Formula & Symmetry & Case & Functional & Result & observed \\
\hline
cubic KCdF3 & Pm-3m & on the lattice of RbCdF3 & evGW0@r²SCAN & theoretical minimum direct band gap 8.624 eV; median energy of optical transitions 17.98 eV & - \\
monoclinic ordered In0.6Al0.4P0.2Sb0.8 & C2 & -1.5% biaxial strain in the (001) plane & HSE06 hybrid DFT & theoretical minimum direct band gap 1.262 eV; harmonic average of the effective mass of holes over crystal directions 0.163 m₀; E_strained − E_unstrained 4.155 meV atom⁻¹; half-trace of the in-plane stress tensor (compression negative) -1.479 GPa & - \\
rhombohedral Tl3AsS3 & R3m & +0.8% biaxial strain in the (0001) plane & HSE06@PBE & theoretical minimum direct band gap 1.296 eV & - \\
monoclinic Cu2HgZrS2Te2 & C2 & - & revPBE0 & theoretical minimum direct band gap 1.803 eV & - \\
orthorhombic SiP & Cmc21 & - & HSE12s & theoretical minimum direct band gap 1.929 eV & band gap = 1.71 eV \\
monoclinic Cu2SiSe3 & Cc & - & HSE06 hybrid DFT & theoretical minimum direct band gap 1.369 eV & - \\
orthorhombic Pb5Sn2Se7 & Immm & Immm order with 29% unlike pairs & HSE06 hybrid DFT & theoretical minimum direct band gap 0.400 eV & - \\
triclinic C10H12Sb2O4 & P-1 & - & HISS+SOC & theoretical minimum direct band gap 4.994 eV & - \\
hexagonal CdBrI & P63mc & at 4 GPa & DFT-LDA & theoretical minimum direct band gap 2.158 eV & - \\
cubic Sr2SbTaO6 & Fm-3m & at 6 GPa & DFT-LDA & theoretical minimum direct band gap 1.098 eV & - \\
tetragonal ZnSnSb2 (zinc tin antimonide) & I-42d & -2% biaxial strain in the (110) plane & HSEsol+SOC & theoretical minimum direct band gap 0.400 eV; E_strained − E_unstrained 8.296 meV atom⁻¹; half-trace of the in-plane stress tensor (compression negative) -2.194 GPa & unstrained ZnSnSb2 (chalcopyrite, I-42d): band gap = 0.4 eV (298 K) \\
triclinic C4H20B4Cl2N2O6 & P-1 & at 1 GPa & HSE06+D3 & theoretical minimum direct band gap 5.412 eV & - \\
tetragonal Pb2Hg2ZnTe5 & I-4m2 & - & HSE06 hybrid DFT & theoretical minimum direct band gap 1.248 eV & - \\
monoclinic C4H12Ag2N4O8Pt & P21/c & at 1 GPa & TM & theoretical minimum direct band gap 1.505 eV & - \\
Rb2PdO2 & Immm & - & DFT (PBEsol) & theoretical minimum direct band gap 1.386 eV & - \\
monoclinic ordered Ca3As1.5P0.5 & Cm & - & r²SCAN0 & theoretical minimum direct band gap 2.927 eV & - \\